DFT results

GeSiO4 (space group Cmmm), (010) surface, 9.2 Å film / MS2 / theoretical minimum direct band gap: 2.498 eV
Cd3Se2S (100) surface (space group Imm2), 6.5 Å thick layer / GGA-PBE / theoretical minimum direct band gap: 1.524 eV
CdHgSeTe (space group R3m) / HSEsol / theoretical minimum direct band gap: 0.307 eV
MoO3-II (space group P21/m), sheet, 1 layer / GGA-PBE / theoretical minimum direct band gap: 2.495 eV [measured: MoO3 (orthorhombic alpha-MoO3, Pnma): smallest direct gap = 3.2 eV (nanostructure, diffuse reflectance spectroscopy)]
ordered Ga0.5Al0.5N, (100) film, thickness ≈ 10 Å, indexed as {11-20} in the underlying hexagonal cell / HSE06@PBE / theoretical minimum direct band gap: 3.592 eV
Sb2Se2Te (space group R-3m), sheet, 3-layer / HSEsol / theoretical minimum direct band gap: 0.566 eV
Na2PtH6 (110) surface (space group Fm-3m), 5.1 Å thick layer / TPSS / theoretical minimum direct band gap: 4.635 eV
ScInN2 (space group P4/mmm), (110) surface, 9.1 Å film / HSEsol / theoretical minimum direct band gap: 1.588 eV
Sr2MgWO6 (space group I4/m), (100) surface, 8.2 Å film / GGA-PBEsol / theoretical minimum direct band gap: 1.881 eV [measured: bulk Sr2MgWO6 (I4/m): optical gap = 3.6 eV (onset of absorption, approximate)]
zinc-blende ZnS / HSE06 hybrid DFT / theoretical minimum direct band gap: 3.483 eV [measured: band gap = 3.54 eV (zincblende, 300 K, direct)]
ordered AlP0.5Sb0.5 (11-20) surface (space group P3m1), 8.2 Å thick layer / PBE+D3(BJ) / theoretical minimum direct band gap: 1.271 eV
TiO2-II (001) surface, 9.8 Å thick layer / r2SCAN meta-GGA / theoretical minimum direct band gap: 2.891 eV [measured: bulk TiO2 (anatase, I41/amd): smallest direct gap = 3.5 eV]